{"compound": "trigonal BaSi2", "space_group": "P-3m1", "system": "-3% uniaxial strain along [1-100]", "method": "DFT-PBEsol", "cell volume per atom [Å³ per atom]": 24, "lab value": "unstrained BaSi2 (P-3m1): volume = 25.20 Å³/atom (diffraction)"}